Formula; Space group; Case; observed; Method; Remark; Static k value
zirconium silicate; I4₁/amd; -1.5% axial strain in the [110] direction; unstrained ZrSiO4 (zircon, I41/amd): static permittivity 12 (293 K); DFT-PBE; -; 13.4
Zn₅SSe₃Te; Imm2; (001) biaxial strain, ε = -0.8%; -; DFT-PBE; doubtful; 10.9
vacancy-ordered double perovskite Cs2TeCl6; Fm-3m; +2% biaxial strain in the (001) plane, other dimensions held; -; DFT-PBEsol; -; 7.9
AlGaInP₃; Imm2; (001) biaxial strain, ε = +1%; -; DFT-PBEsol; -; 12.6
ZnCdS₂; P4̄m2; -; -; DFT-PBE; -; 10.0
HfO2; Pca21; -; HfO2 (orthorhombic ferroelectric, Pca21): static permittivity 30 (approximate value, polycrystalline film); DFT-PBEsol; -; 21.4
wurtzite ZnS; P63mc; -; ZnS (sphalerite, F-43m): static permittivity 8.32 (single crystal, clamped (constant strain)); DFT-PBEsol; -; 8.9
cubic barium zirconate; -; (110) biaxial strain, ε = +0.8%; unstrained BaZrO3 (cubic perovskite, Pm-3m): static permittivity 36 (ceramic, 300 K, dielectric spectroscopy); DFT-PBE; doubtful; 93.1
SnGe3O8; P2; -2% uniaxial strain along [001]; -; DFT-PBEsol; -; 14.8
β-silicon nitride; P6₃/m; +1% [0001] uniaxial strain, lateral dimensions fixed; unstrained Si3N4 (β, P63/m): static permittivity 7.9 (ceramic, 298 K); DFT-PBE; -; 8.2
AlGaN₂; R3̄m; (0001) biaxial strain, ε = +2%; -; DFT-PBEsol; -; 37.8
lanthanum yttrium oxide; P3̄m1; (0001) biaxial strain, ε = +3.6%; LaYO3 (Pnma): static permittivity 29 (film, La2O3 and Y2O3 combined 1:1); DFT (LDA); -; 28.9
rock-salt CaS; Fm-3m; -; static permittivity 9.3; DFT-PBE; -; 12.2
CdK₄P₂; R3̄m; +2% axial strain in the [0001] direction; -; DFT (LDA); doubtful; 8.3
ZrHfS₄; P2/m; (100) biaxial strain, ε = +2%; -; PBE+D3(BJ); doubtful; 34.8
KI; Fm-3m; -; static permittivity 5 (298 K, at 94 GHz); DFT-PBE; -; 5.9
ZrHf₂S₆; P3̄m1; +1.5% [11̄00] uniaxial strain, lateral dimensions fixed; -; PBE+D3(BJ); -; 32.9
CdY₂S₄ thiospinel; -; (001) biaxial strain, ε = +1%; -; DFT-PBEsol; doubtful; 14.5
TiSiC₂; R3m; (0001) biaxial strain, ε = -1%; -; DFT-r2SCAN; -; 18.1
3R-copper aluminum oxide; -; -; static permittivity 5.5 (single crystal, along c, polarized infrared reflectance); DFT-PBE; -; 9.6
spinel magnesium thioaluminate; -; -; -; DFT-PBE; -; 10.7
PdRb₂C₂; P3̄m1; lattice parameters set to K₂PdC₂ values; -; DFT-PBEsol; -; 9.9
W₂ZnMgO₈; P2; -; -; DFT-PBE; -; 17.1
chromium trioxide; Ama2; +1.5% axial strain in the [001] direction; -; PBE+D3(BJ); -; 6.5
wurtzite aluminum nitride; -; -; static permittivity 8.5 (2H); DFT-PBEsol; -; 8.7
Mg2ZnO3; P-3m1; +1.6% uniaxial strain along [0001]; -; r2SCAN+D4; -; 13.9
GeF4; I4/mmm; -; -; PBE+D3(BJ); -; 17.1
AlGa₂ScN₄; P4̄2m; pressure: 12 GPa; -; DFT-PBEsol; -; 10.2
ZnMgO₂; R3̄m; -; -; DFT-PBE; -; 18.2
Ga5AlP6; C222; -; -; DFT-PBEsol; -; 12.3
Zn₂SSe; P4̄m2; (100) biaxial strain, ε = +1.5%; -; DFT-PBEsol; -; 10.0
K₄GeCS₆; P6̄2m; -; -; DFT-PBE; -; 7.0